Simulation summary

Tl2FeFCl3 (space group Immm) by GGA-PBEsol (remark: not the ground state) -> density of states within about 0.2 eV of the Fermi energy 0.399 states/eV per atom, spin polarisation in the vicinity of the Fermi level -100 %, largest local magnetic moment (spin contribution) 3.394 Bohr magnetons
I (space group I4/mmm), 2 GPa by r2SCAN meta-GGA -> density of states within about 0.2 eV of the Fermi energy 0.455 states/eV per atom, Fermi-surface average of vF 13.28 10⁵ m/s
HfTi3O8 (space group C222) by HSE06 hybrid DFT -> calculated smallest direct gap 3.734 eV
Ba3SrTaNbO9 (space group P3m1), biaxially strained by +3% in the (0001) plane, cell otherwise fixed by evGW@r2SCAN -> calculated smallest direct gap 5.467 eV
AgCN (space group R3m) by r2SCAN+D3(BJ) -> effective mass of electrons 0.58 m_0
C7H10O5 (space group P2_1) by r2SCAN+D3(BJ) -> volume 8.7 Å³/atom [experiment: volume = 9.03 Å³/atom (100 K, diffraction)]
NbAs (space group I4_1md) by rVV10 -> volume 18.2 Å³/atom [experiment: volume = 17.39 Å³/atom (diffraction)]
Cs2RbIrO6 (space group Fm-3m) by DFT-LDA -> B0 56 GPa
Sc5FePd4 (space group P4/mmm) by r2SCAN meta-GGA -> formation energy -0.73 eV atom⁻¹
Sn2H4O2SSe (space group Pc) by HSE06 hybrid DFT -> calculated E_gap 3.05 eV
C6Cl4O2 (space group P2_1/c), 1.5 GPa by r2SCAN+D3(BJ) (remark: doubtful) -> effective mass of electrons 2.93 m_0
RbCuInF6 (space group P312) by SevenNet-l3i5 (machine-learned potential) -> formation energy -2.31 eV atom⁻¹
LuZrFeGe2 (space group C2/m), at the lattice parameters of ScZrFeGe2 by r2SCAN meta-GGA -> mean nearest-neighbor separation 2.492 Å, ⟨d⟩ from the Lu site to its 10 NNs 2.882 Å
Ti5Ni3 (space group P4/mmm), -2.4% biaxial strain in the (001) plane by r2SCAN meta-GGA -> density of states within about 0.2 eV of the Fermi energy 0.996 states/eV per atom, E_strain 8.626 meV per atom, average in-plane stress (tensile positive) -3.426 GPa
CaGe2S3 (space group I4/mmm) by r2SCAN meta-GGA -> volume 21.1 Å³/atom
SrHOCl (space group P63mc), +2.25% biaxial strain in the (11-20) plane by r2SCAN meta-GGA -> E_strain 3.431 meV per atom, average in-plane stress (tensile positive) 1.447 GPa
HfIr2NiGe2 (space group P-4m2) by r2SCAN meta-GGA -> density of states within about 0.2 eV of the Fermi energy 0.675 states/eV per atom
Pt5Au (space group P-62m), on the lattice of Pt5Cu by EAM (force field) -> polycrystalline shear modulus in the Voigt-Reuss-Hill approximation 70.06 GPa, VRH-averaged elastic modulus E 196.1 GPa, C11 473.3 GPa, C12 309.7 GPa, C13 250.4 GPa, C33 397.7 GPa
PtSnMoS6 (space group P3m1) by vdW-DF-C09 (remark: doubtful: it includes the strain energy of another functional's geometry) -> formation energy -0.69 eV atom⁻¹
Sr2FeMoO6 (space group I4/mmm) by HSE06 hybrid DFT (remark: doubtful) -> largest local magnetic moment (spin contribution) 4.072 Bohr magnetons
HgZnSe2 (space group Cm), [11-20] axis strained uniaxially by -1.5% by HSE06 hybrid DFT -> maximum distance from Se to its first-shell neighbors 2.644 Å, mean transverse strain ε_trans 0.476 %
Kr (space group Im-3m) by TASK -> effective mass of electrons 0.54 m_0 [experiment: Kr (solid, Fm-3m): electron mass = 0.5 m_e (from Wannier series of methyl iodide impurity, impurity absorption spectra)]
CsBrF2 (space group R-3m) by SCAN (remark: doubtful: it relaxed to a cell whose proportions differ from the given one's by over 8%) -> effective mass of electrons 1.30 m_0
YCo2Al2 (space group I4/mmm) by mBEEF -> density of states within about 0.2 eV of the Fermi energy 0.814 states/eV per atom
Ag2ZnSnSeTe3 (space group Cm), on the lattice of Ag2ZnSnSTe3 by GGA-PBEsol -> calculated E_gap 0.00 eV
GdPdAl (space group P-62m) by GGA-PBEsol -> C13 93.56 GPa, C33 131.6 GPa, C44 52.32 GPa, largest local magnetic moment (spin contribution) 6.999 Bohr magnetons, VRH Poisson's ratio 0.349, longitudinal sound speed in the polycrystalline material 4.191 km/s
CGe11Si2 (space group R3m) by r2SCAN meta-GGA -> theoretical density 4.922 g/cm^3, mean nearest-neighbor separation 2.338 Å, a 3.896 Å, c lattice constant 66.78 Å, ⟨d⟩ from the C site to its 4 NNs 2.237 Å
purple plague (AuAl2), under +4.5% shear between [001] and [110] by rMS-RPBEl -> density of states within about 0.2 eV of the Fermi energy 0.302 states/eV per atom, Fermi-surface average of vF 10.67 10⁵ m/s, E_strain 5.563 meV per atom, shear stress σs 2.388 GPa
Sc3Au2Hg (space group P4/mmm) by r2SCAN meta-GGA -> density of states within about 0.2 eV of the Fermi energy 0.615 states/eV per atom
L12 Pt3Sn, under +1.8% shear between [110] and [001] by r2SCAN meta-GGA -> mean nearest-neighbor separation 2.828 Å, minimum first-shell distance around Pt 2.828 Å, maximum distance from Pt to its first-shell neighbors 2.865 Å
ZrSn3S4Te4 (space group C2) by GGA-PBEsol -> theoretical density 5.522 g/cm^3, mean nearest-neighbor separation 2.673 Å, a 13.13 Å, lattice constant b 7.728 Å, c lattice constant 7.570 Å, β (conventional cell) 121.8 deg
NaLi2YP2 (space group P-3m1) by GGA-PBEsol -> calculated E_gap 0.37 eV